{"compound": "Hf3Ti3C4", "space_group": "P3m1, no. 156", "method": "PBEsol", "formation energy per atom [eV per atom]": -0.76}
{"compound": "VPt2Si3", "space_group": "Pmc21", "system": "+2% biaxial strain in the (001) plane", "method": "r2SCAN", "cell volume per atom [Å^3/atom]": 14.7}
{"compound": "PbAs2S4", "space_group": "Pnma", "system": "+1.5% biaxial strain in the (010) plane", "method": "PBE", "longest S bond length in the first coordination shell [angstrom]": 2.516, "out-of-plane strain normal to (010) [%]": -0.333}
{"compound": "Ba2SrTi3O9", "space_group": "Cmmm, no. 65", "system": "(001) in-plane biaxial strain of -3%", "method": "SevenNet-l3i5 (machine-learned potential)", "energy relative to the unstrained structure [meV/atom]": 24.22, "average in-plane normal stress (+ tensile, − compressive) [GPa]": -10.65}
{"compound": "MgCdCl4", "system": "atomically thin sheet, under an in-plane biaxial strain of -0.75%", "method": "HSE06@PBE", "IP [eV]": 8.83}
{"compound": "cubic SrF2", "space_group": "Fm-3m, no. 225", "system": "(110) in-plane biaxial strain of +1.2%", "experimental value": "unstrained SrF2 (fluorite, Fm-3m): highest zone-centre phonon = 383 cm⁻¹ (300 K)", "method": "PBEsol", "remark": "without LO-TO splitting", "highest phonon wavenumber at q = 0 (without LO–TO splitting) [cm^-1]": 285}
{"compound": "ScFe6Ge6", "space_group": "P6/mmm, no. 191", "experimental value": "a = 5.082, c = 8.075 Å (powder X-ray diffraction)", "method": "PBE", "cell parameter a [angstrom]": 5.064, "length of lattice vector c [angstrom]": 8.103, "density ρ [g/cm3]": 7.528, "average nearest-neighbour interatomic distance [angstrom]": 2.524, "min. Fe–1NN distance [angstrom]": 2.489, "longest Fe bond length in the first coordination shell [angstrom]": 2.643}
{"compound": "AlB3As4", "space_group": "P-43m, no. 215", "system": "(001) in-plane biaxial strain of -1.5%", "method": "GFN1-xTB (tight binding)", "energy relative to the unstrained structure [meV/atom]": 4.858, "average in-plane normal stress (+ tensile, − compressive) [GPa]": -3.507}